Calculated properties

Q: What does HSE06 give for orthorhombic Rh-Al-Cu compound RhAlCu<sub>2</sub> in Pmm2, No. 25?
A: The calculated energy gap is 0.00 eV.

Q: What does PBEsol give for orthorhombic Fe-Pt-Pd-Cu compound FePtPd<sub>3</sub>Cu<sub>3</sub> in Pmm2, No. 25?
A: The electronic density of states near the Fermi level (within about 0.2 eV) is 0.581 states/eV per atom, the spin polarisation of the electronic states near the Fermi level is -18.67 % and the largest local spin magnetic moment μ<sub>spin</sub> is 3.172 Bohr magnetons.

Task: estimate the AM05 result for rhombohedral V-Hg compound VHg in R-3m, No. 166 (remark: not the ground state).
Answer: electronic density of states near the Fermi level (within about 0.2 eV) 1.204 states/eV per atom, mean Fermi velocity ⟨v<sub>F</sub>⟩ 2.742 10⁵ m/s, spin polarisation of the electronic states near the Fermi level 8.56 %, largest local spin magnetic moment μ<sub>spin</sub> 0.431 Bohr magnetons and total energy with respect to the P21/m structure 205.1 meV/atom

Task: estimate the HSE06 result for RbReO4 in I41/a (+1% biaxial strain in the (100) plane).
Answer: calculated lowest direct bandgap 5.819 eV

Q: What does EAM (force field) give for FeCu8 in I4/mmm?
A: The lowest zone-centre optic mode frequency (negative when imaginary) is 131.1 1/cm.

Q: What does HSE06 give for tetragonal CdInAgSiSe<sub>4</sub> in I-4, No. 82?
A: The calculated energy gap is 1.04 eV.

Task: estimate the HSE06 result for Mo2W5 in R-3m.
Answer: electronic density of states near the Fermi level (within about 0.2 eV) 0.368 states/eV per atom, shear modulus (VRH average) 173.2 GPa, polycrystalline Young's modulus (Hill) 440.8 GPa, C11 544.5 GPa, C12 203.2 GPa and C13 217.9 GPa

Task: estimate the r2SCAN+D3(BJ) result for triclinic C12H8Br2AuN4 in P-1 (pressure: 7.5 GPa).
Answer: longest H bond length in the first coordination shell 1.081 angstrom and volumetric strain -22.20 %

Q: What does vdW-DF-cx give for tetragonal OF<sub>2</sub> in P4<sub>2</sub>/mnm, No. 136?
A: The ΔE<sub>f</sub> is 0.35 eV/atom.

When unstrained AgAlS2 (P3m1) is measured, the volume is 18.14 Å³/atom (diffraction).
Q: What does AM05 give for AgAlS2 in P3m1 (-1% uniaxial strain along [11-20])?
A: The volume is 17.8 A^3/atom.

Q: What does PET-OMat-S (machine-learned potential) give for hexagonal scandium manganese arsenide (Sc<sub>6</sub>MnAs<sub>2</sub>) in P-62m, No. 189?
A: The volume is 20.1 A^3/atom.

Task: estimate the HSE06 result for trigonal radium iridium platinum oxide (RaIrPtO<sub>6</sub>) in P-31c, No. 163 (remark: doubtful: the run may have ended in a false, metastable or unconverged electronic or spin state).
Answer: calculated energy gap 0.00 eV